Computed values

According to r²SCAN, the PtCu (1 0 0) surface in C2/m, monoclinic (6.6 Å film) has a density of states N(E) averaged over approximately E$_{F}$ ± 0.2 eV of 0.817 states/eV per atom.
According to PBEsol, the Ga$_{4}$AlP$_{4}$As (1 0 0) surface in Imm2, orthorhombic (3.9 Å film) has a surface energy of 0.7 J/m^2.
According to vdW-DF-cx, a neutral interstitial Li atom (Li$_{i}$) in cuprite (Cu$_{2}$O) (24-atom cell) has a theoretical largest gap near E$_{F}$ of 0.383 eV and a theoretical electronic gap between occupied and empty levels of 0.000 eV. Experimentally, undoped Cu2O (Pn-3m) has a band gap of 2.0 eV (bulk).
According to HSE06@PBE, the (100) surface of Al5P3As2 in Imm2 (7.9 Å film) has a theoretical minimum direct band gap of 2.054 eV.
At the PBEsol level, the cubic ScN (1 1 0) surface (16.0 Å film) (remark: doubtful: it includes the strain energy of another functional's geometry) shows a surface energy of 2.9 J/m^2.
At the MACE-MPA-0 (machine-learned potential) level, the (010) surface of Ta2O5 in Cmmm (19.5 Å film) shows a surface energy of 0.7 J/m^2.
According to PBEsol, Na$_{2}$AgAl$_{3}$O$_{6}$ in C2/m, monoclinic has an average distance between Na and its 6 nearest neighbours of 2.414 Å and an average distance between Ag and its 6 nearest neighbours of 2.424 Å.
At the SevenNet-l3i5 (machine-learned potential) level, In$_{4}$AlSb$_{5}$ in Cm, monoclinic shows an arithmetic mean of the Voigt and Reuss shear moduli of 13.11 GPa, a Young's modulus (Voigt–Reuss–Hill average) of 35.31 GPa, a ν$_{VRH}$ of 0.347, an empirical Vickers hardness estimate of 1.979 GPa, a speed of sound (longitudinal, polycrystalline) of 3.289 km s⁻¹ and a transverse wave speed c$_{T}$ in a polycrystalline solid of 1.593 km s⁻¹.
According to PBEsol, CsCl-type PdIn has a density of states N(E) averaged over approximately E$_{F}$ ± 0.2 eV of 0.353 states/eV per atom and a mean magnitude of the group velocity on the Fermi surface of 10.31 10⁵ m/s.
At the MACE-MPA-0 (machine-learned potential) level, the (11-20) surface of KHgSb in P63/mmc (9.6 Å film) shows a surface energy of 0.3 J/m^2.
According to MACE-MPA-0 (machine-learned potential), the MnPdGe (10-10) surface in P-62m, hexagonal (4.1 Å film) has a surface energy of 1.2 J/m^2.
At the LDA level, a neutral Pt interstitial (Pt$_{i}$) in SnPt$_{2}$S$_{6}$ in P-3m1, trigonal (36-atom cell) shows a theoretical electronic gap between occupied and empty levels of 0.077 eV.
According to LDA, Ga$_{2}$AlAs$_{2}$Sb in Cm, monoclinic (remark: doubtful: it includes the strain energy of another functional's geometry) has a ΔE$_{f}$ of -0.3 eV/atom.
According to PBE+D3(BJ), a 2D form of CdI2-type VTe$_{2}$ (2 layers) has a total magnetic moment per atom of 0.2 μ_B/atom.
At the SevenNet-0 (machine-learned potential) level, a neutral missing Cl atom (V$_{Cl}$) (4-fold site) in Y$_{2}$PCl$_{3}$ in P4/mmm, tetragonal (24-atom cell, from the pure elements) shows a formation energy of 4.3 eV.
At the HSE06@PBE level, the CuPt-ordered InGaP$_{2}$ (11-20) surface in R3m, rhombohedral (8.1 Å film) shows a theoretical bandgap of 2.0 eV. In experiments on bulk InGaP2 (CuPt-ordered, R3m), the band gap is 1.8 eV (298 K, spontaneously ordered sample, approximate value).
At the PBEsol level, the (010) surface of Si2CGe in Cm (8.5 Å film) shows a surface energy of 1.1 J/m^2.
According to r²SCAN, a (110) film of InAs (about 9 Å thick) has a theoretical bandgap of 1.2 eV.
According to PBE+D3, the Sn$_{2}$SiGe$_{3}$ (11-20) surface in P3m1, trigonal (6.3 Å film, hydrogen-capped) (remark: doubtful: it includes the strain energy of another functional's geometry) has a surface energy γ relative to the bulk crystal and gas-phase H$_{2}$ of 0.380 J/m^2.
According to PET-OMAD-S (machine-learned potential), a neutral Si vacancy in Ge2Si in I-4m2 (30-atom cell, Si-rich) has a formation energy of 2.4 eV.
According to PBEsol, the (100) surface of AlPS4 in I-4 (5.5 Å film) has a surface energy of 0.0 J/m^2.
According to r2SCAN+rVV10, B1 ThSb has a theoretical bandgap of 0.0 eV.
According to PBEsol, the RbZrFeAs$_{2}$ (1 0 0) surface in I-4m2, tetragonal (8.4 Å film) has a surface energy of 0.9 J/m^2.
At the PBE level, the HfTa (11-20) surface in R-3m, rhombohedral (7.6 Å film) (remark: doubtful: it includes the strain energy of another functional's geometry) shows a surface energy of 2.1 J/m^2.
According to MACE-MPA-0 (machine-learned potential), GeSiO$_{4}$ in P2$_{1}$/c, monoclinic has a volume per atom of 9 A^3/atom.
At the PBE level, the C11b NbSi$_{2}$ (0 0 1) surface (8.2 Å film) shows a density of states N(E) averaged over approximately E$_{F}$ ± 0.2 eV of 0.370 states/eV per atom.
According to r2SCAN+rVV10, a neutral Te-on-Pb antisite in PbMgSeTe in R3m (28-atom cell, from the pure elements) has a formation energy of 2.2 eV.
According to PBE, hcp Pd in P63/mmc has a volume per atom of 15 A^3/atom. In experiments on Pd (Fm-3m), the volume is 14.75 Å³/atom (diffraction).
According to PBE, TaSi$_{2}$C$_{2}$Sn in P3m1, trigonal has a theoretical bandgap of 0.0 eV.
According to LDA, the SnHfO$_{4}$ (1 1 0) surface in I4$_{1}$md, tetragonal (7.3 Å film) has an ionisation energy of 8.0 eV.
At the LDA level, Ta$_{2}$NbV$_{3}$N$_{6}$ in P31m, trigonal shows a density of states N(E) averaged over approximately E$_{F}$ ± 0.4 eV of 0.520 states/eV per atom and a mixing enthalpy with respect to P3m1 NbVN$_{2}$ and P3m1 TaVN$_{2}$ of -0.782 meV per atom.
At the PET-OMat-S (machine-learned potential) level, Te substituting for I in Rb3CsCl3I in Pm-3m (1 in 4) shows a substitution energy E$_{sub}$ of 2.2 eV.